First-principles data

Within DFT-HSE06, ZnTe is found to have a computed minimum direct band gap of 2.289 eV. In the lab, it shows a band gap of 2.3 eV (bulk).
Within DFT-PBE, inverse perovskite Sr₃NSb is found to have a computed minimum direct band gap of 0.322 eV. In experiments on it, the band gap is 1.15 eV (powder, diffuse reflectance).
Within WC, SiGe₂N₄ (P2₁/m) is found to have a computed minimum direct band gap of 2.956 eV.
Within HSE06@PBE, ordered InSe₀.₅S₀.₅ (P-6m2) is found to have a computed minimum direct band gap of 1.199 eV.
Within HSE03, ordered Ge₀.₅Si₀.₅O₂ (P6₃mc) is found to have a computed minimum direct band gap of 5.744 eV.
Y₂CdSe₄ (Fd-3m) was studied in PBEsol0, where its computed minimum direct band gap equals 2.065 eV.
Within HSE06@PBE, CaZn₃O₄ (Amm2) is found to have a computed minimum direct band gap of 2.893 eV.
scheelite SrWO₄ (I4₁/a) (-3% (001) biaxial strain) was studied in HSE06@PBE, where its computed minimum direct band gap equals 6.331 eV.
GaAl₆P₇ (Cm) was studied in mBJ, where its computed minimum direct band gap equals 2.689 eV.
Within PBE0, ordered Si₀.₅Sn₀.₅ (Pmma) is found to have a computed minimum direct band gap of 0.327 eV.
Within PBE0@PBE, Ge₂SbAsTe₅ (P3m1) (-1% (0001) biaxial strain) (remark: doubtful: the step to a band edge, which was taken from another method's bands, may not hold here) is found to have a computed minimum direct band gap of 0.966 eV.
HfSn₃S₈ (P2/m) ((001) plane strained biaxially by +1%, remaining dimensions unchanged) was studied in HSE06@PBE, where its computed minimum direct band gap equals 1.513 eV.